tetragonal Na2CoH5 in P4/mmm, #123, start: HSE06
functional: GW (G₀W₀@HSE06)
computed band gap: 3.77 eV

orthorhombic Li2CoO2 in Immm, #71
functional: r²SCAN
magnetic moment: 0.00 μB per atom

hexagonal RbRhO2 in P63/mmc, #194
functional: PBE
magnetic moment: 0.00 μB per atom

rhombohedral La4Mn3O12 in R-3, #148
functional: r²SCAN
largest atomic moment: 2.31 μB
magnetisation: 0.00 T
lead of parallel spins over the best other order: -18 meV per magnetic atom

C7H4NCl in P1
functional: r2SCAN+D4
magnetic moment: 0.00 μB per atom

1T-Lu2CCl2
functional: r2SCAN+rVV10
density: 7.16 g/cm³
energy above competing phases: -50 meV/atom
cohesive energy: 5.78 eV/atom

tetragonal vanadium oxyphosphate in P4/nmm, #129
functional: r2SCAN+rVV10
density: 3.40 g/cm³
energy above competing phases: 9 meV/atom
cohesive energy: 5.71 eV/atom

tetragonal SmZn2Al2 in I4/mmm, #139
functional: r²SCAN
remark: 4f moments left out
magnetic moment: 0.00 μB per atom

tetragonal CeHfGeH in P4/nmm, #129
functional: PBE
magnetic moment: 0.00 μB per atom

Eu2CoGa6 in Fm-3m
functional: PBE
volume: 19.0 Å³ per atom

orthorhombic tungsten telluride in Pnma, #62
functional: PBE
volume: 29.4 Å³ per atom

rhombohedral BeNiO3 in R3m, #160
functional: HSE06
computed least direct gap: 2.00 eV

NaOCN in R3m
functional: PBE
computed band gap: 4.43 eV

tetragonal lithium fluoroborate in I-4, #82
functional: PBE0
volume: 16.0 Å³ per atom
experimental value: LiBF4 (P3121): volume 12.67 Å³/atom (200 K, diffraction)

orthorhombic BaBeNH in Pmc21, #26
functional: PBE
magnetic moment: 0.00 μB per atom

monoclinic KCaMnO4 in Cm, #8
functional: r2SCAN+U
largest atomic moment: 1.54 μB
magnetisation: 0.00 T
lead of parallel spins over the best other order: -2 meV per magnetic atom

orthorhombic MgNi8 in Cmmm, #65
functional: r²SCAN
formation energy: -0.01 eV per atom

rhombohedral LiLaSnP2 in R-3m, #166
functional: r²SCAN
formation energy: -0.94 eV per atom

BaMn4GeSe3 in Amm2
functional: r²SCAN
volume: 26.3 Å³ per atom

tetragonal Gd2CrO6 in I-42m, #121
functional: r²SCAN
magnetic moment: 0.00 μB per atom

As4OS5 in Cm
functional: r2SCAN+D4
density: 3.12 g/cm³
energy above competing phases: 137 meV/atom

orthorhombic dibarium ferrite in Imma, #74
functional: r²SCAN
density: 5.90 g/cm³
energy above competing phases: 1 meV/atom
cohesive energy: 5.39 eV/atom

UIr2Be2 in I4/mmm
functional: r²SCAN
density: 14.52 g/cm³
energy above competing phases: 17 meV/atom
cohesive energy: 6.08 eV/atom
states at Fermi level: 0.70 per eV per atom

monoclinic P8Cl in C2/m, #12
functional: r2SCAN+rVV10
shear modulus: 19 GPa
Young's modulus: 47 GPa